Within PBEsol+D3, Li₂MgZnH₆ in R3, #146 (at 3 GPa) is found to have a volume of 8.1 Å³/atom. Measurements on NiSi2 (Fm-3m) find a volume of 13.17 Å³/atom (diffraction). NiSi₂ in I4/mcm, #140 was studied in MACE-MPA-0 (machine-learned potential), where its volume equals 12.6 Å³/atom. Within MS0, MoSiGe in P3₂12, #153 is found to have a volume of 14.0 Å³/atom. Ba₃MoO₆ in C2/m, #12 (+1% biaxial strain in the (010) plane) was studied in r²SCAN, where its volume equals 17.0 Å³/atom. Within MACE-MPA-0 (machine-learned potential), TaMo2Si2C5 in P3m1 is found to have a volume of 12.0 Å³/atom. Within r²SCAN, CaIrB in P6̄m2, #187 is found to have a volume of 16.8 Å³/atom. Rh₂CdIn₃ in Fmmm, #69 was studied in HSE, where its volume equals 21.0 Å³/atom. Within BEEF-vdW, NbWSe₄ in P2/m, #10 is found to have a volume of 23.0 Å³/atom. Within PET-OMAD-S (machine-learned potential), Au₂Al₂Se₃Te in C2, #5 is found to have a volume of 24.8 Å³/atom. GeC in R3̄m, #166 (-1% biaxial strain in the (0001) plane) was studied in GFN1-xTB (tight binding), where its volume equals 12.7 Å³/atom. Within HISS, Ni₄LiCu in P2/m, #10 (remark: doubtful) is found to have a volume of 11.7 Å³/atom. CaYCdAg in F-43m was studied in MACE-MPA-0 (machine-learned potential), where its volume equals 26.0 Å³/atom. Within r²SCAN, CaHgO₂ in R3̄m, #166 (+1.5% uniaxial strain along [11-20]) is found to have a volume of 17.6 Å³/atom. AsNS2F6 in C2/m was studied in PET-OMat-S+D3(BJ) (machine-learned potential), where its volume equals 15.9 Å³/atom. Sn₄GePb₃ in Pmm2, #25 was studied in r²SCAN, where its volume equals 36.0 Å³/atom. Cu2GeS3 in Imm2 (-1.2% uniaxial strain along [001]) was studied in DFT-LDA, where its volume equals 17.4 Å³/atom.